Calculations on a thin film exposing the (112̄0) face of Al₂CTe (approximately 7 Å thick, indexed in the ordered unit cell, with Se on the outermost Te sites) with hybrid DFT (HSE06) yield an E_vac − E_CBM of 3.77 eV.

Calculations on a sheet of TaSSe (P21/m) (5 layers) with r²SCAN+D3(BJ) yield a N(E) within ~0.2 eV of E_F of 0.453 states/eV per atom.

Calculations on the (100) surface of Ag2PdSn (Pmmn) (4.6 Å film) with DFT (PBE) (remark: doubtful: it includes the strain energy of another functional's geometry) yield a surface energy σ of 0.57 J/m².

Calculations on the (100) tetragonal ordered Al₀.₅Ga₀.₅N surface (P4̄m2, #115) (14.1 Å thick) with PET-OMat-S (machine-learned potential) yield a surface energy σ of 1.98 J/m².

Calculations on the (001) surface of CrB (Cmcm) (8.7 Å film) with DFT (PBEsol) (remark: doubtful) yield an electron work function of 4.68 eV. Experiment gives CrB (Cmcm) a work function of 3 eV (thermionic emission).

With r²SCAN+D4, we obtain for an arsenic dopant on a tellurium site (As(Te)) (next to 3 Bi and 3 S) in rhombohedral BiSbSTe₂ (R3m, #160) (+1% biaxial strain in the (0001) plane, 1/14 doping) a calculated HOMO-LUMO energy gap ΔE_HL of 0.000 eV.

Calculations on the (010) surface of Ti3MoN2 (Imm2) (4.2 Å film) with DFT (r2SCAN) yield a N(E) within ~0.2 eV of E_F of 0.887 states/eV per atom.

Calculations on rhombohedral ordered GaTe₀.₅Se₀.₅ (R3m, #160) with r²SCAN+D3(BJ) yield a calculated bandgap energy of 0.66 eV. Experiment gives GaTe0.5Se0.5 (alloy, monoclinic, C2/m) a band gap of 1.8 eV (nanostructure, photoluminescence).

With DFT (r2SCAN), we obtain for the (110) B2 MnPd surface (Pm3̄m, #221) (4.3 Å thick) (remark: not the ground state) a N(E) within ~0.2 eV of E_F of 0.340 states/eV per atom, a DOS spin polarization near E_F of -26.39 % and a highest spin moment of any atom of 4.243 μB.

Calculations on the (001) monoclinic ZrO₂ surface (7.8 Å thick) with HSE06@PBE yield a valence band maximum below the vacuum level of 8.37 eV.

With DFT (PBE), we obtain for a (100)-oriented surface of monoclinic Sc₅InN₆ (scandium indium nitride) (C2/m, #12) (13.7 Å thick) a valence band maximum below the vacuum level of 3.79 eV.

Calculations on a neutral Zr vacancy in Zr2Ta3 (R-3m) (35-atom cell) with DFT (PBE) yield a N(E) within ~0.4 eV of E_F of 1.229 states/eV per atom.

With vdW-DF-cx, we obtain for a (110)-oriented surface of tetragonal Li₄SrN₂ (lithium strontium nitride) (I4₁/amd, #141) (4.0 Å thick) an electron work function of 2.97 eV.

With DFT (PBE), we obtain for a (010)-oriented surface of orthorhombic Ca₂AgGe (calcium silver germanide) (Amm2, #38) (7.7 Å thick) a N(E) within ~0.2 eV of E_F of 0.603 states/eV per atom.

With DFT (LDA), we obtain for Br substituting for Se (site 1 of 4) in MoSeTe (Pm) (1 in 8) (remark: doubtful: it includes the strain energy of another functional's geometry) a substitution energy E_sub of -0.48 eV.

Calculations on monoclinic BiInS₃ (bismuth indium sulfide) (Cm, #8) with PET-OMat-S+D3(BJ) (machine-learned potential) yield a G_VRH of 19.95 GPa, a Hill-averaged Young's modulus of 51.02 GPa, a maximum zone-centre phonon frequency ω_max of the modelled cell of 321.1 cm⁻¹ and a ν (Hill average) of 0.279.

Calculations on an iridium dopant on a platinum site (Ir(Pt)) in sperrylite (PtAs₂) (substituted fraction x = 1/8) with MACE-MPA-0+D3(BJ) (machine-learned potential) yield a substitution energy E_sub of 0.52 eV.

With DFT (LDA), we obtain for monoclinic InGaAlN₃ (indium gallium aluminum nitride) (P2₁, #4) a length of lattice vector a of 5.618 Å, a lattice parameter b of 5.237 Å, a cell length c of 5.624 Å, a density of 5.868 g/cm^3, an average nearest-neighbour interatomic distance of 1.931 Å and a ∠(a, c) of the conventional cell of 119.9 °.

Calculations on triclinic Al₂In₄SbAs₄P (P1, #1) with SevenNet-0 (machine-learned potential) yield a G_VRH of 20.11 GPa, a Hill-averaged Young's modulus of 53.12 GPa, a maximum zone-centre phonon frequency ω_max of the modelled cell of 361.7 cm⁻¹, an In₆SbAs₄P–Al₆SbAs₄P mixing energy (Cm endmembers as reference) of -3.061 meV atom⁻¹, a ν (Hill average) of 0.321 and an empirical Vickers hardness estimate of 3.036 GPa.

With DFT (PBEsol), we obtain for a (10-10) film of SnCu (about 7 Å thick, with Au for the outermost Sn) an electron work function of 4.87 eV.

With DFT (PBE), we obtain for the (100) orthorhombic PdNiGeSi surface (Pmn2₁, #31) (3.5 Å thick) an average nearest-neighbour interatomic distance of 2.274 Å, a vertical distance between the film's topmost and bottommost nuclei of 2.218 Å and a shortest interatomic distance of 2.196 Å.

With PBE+D3(BJ), we obtain for Sr2CuO2I2 (I4/mmm) a length of lattice vector a of 4.029 Å, a cell length c of 19.48 Å, a density of 5.509 g/cm^3, an average nearest-neighbour interatomic distance of 2.559 Å and a mean interlayer distance of 9.740 Å. Experiment gives Sr2CuO2I2 (I4/mmm) a = 4.03 Å (K2NiF4 type).

Calculations on the (001) pyrite-type FeSe₂ surface (5.7 Å thick) with DFT (PBEsol) (remark: doubtful) yield a surface energy σ of 1.06 J/m².

With PBE+D3(BJ), we obtain for an isolated sheet of monoclinic TaPtS₃Se (Pm, #6) (1 layer thick) a N(E) within ~0.2 eV of E_F of 0.648 states/eV per atom.